Computed values

r²SCAN predicts that Fe4RuRh3 (space group Im-3m, no. 229) has a largest atomic magnetic moment of 3.45 μB, a magnetization of 1.98 T, an abs(P(EF)) of 53 % and a FM stabilisation energy against the most favourable competing order of 47.2 meV per magnetic atom.
r2SCAN+U+rVV10 gives MnMoTeBr3 (space group Pm, no. 6) a largest atomic magnetic moment of 4.57 μB, a magnetization of 0.00 T and a FM stabilisation energy against the most favourable competing order of -0.9 meV per magnetic atom.
r²SCAN predicts that CrHfF6 (space group I4/mmm, no. 139) has a largest atomic magnetic moment of 3.15 μB, a magnetization of 0.00 T and a FM stabilisation energy against the most favourable competing order of -1 meV per magnetic atom.
PBE predicts that MnFeCoSi (space group F-43m) has a largest atomic magnetic moment of 2.55 μB, a magnetization of 1.06 T, an abs(P(EF)) of 100 % and a FM stabilisation energy against the most favourable competing order of 72 meV per magnetic atom. In experiments on MnFeCoSi (F-43m), the ordered moment is 2.22 μB (polycrystal, for Mn, 295 K, XMCD sum rules) and the saturation moment per atom is 1.025 μB (5 K, SQUID magnetometry).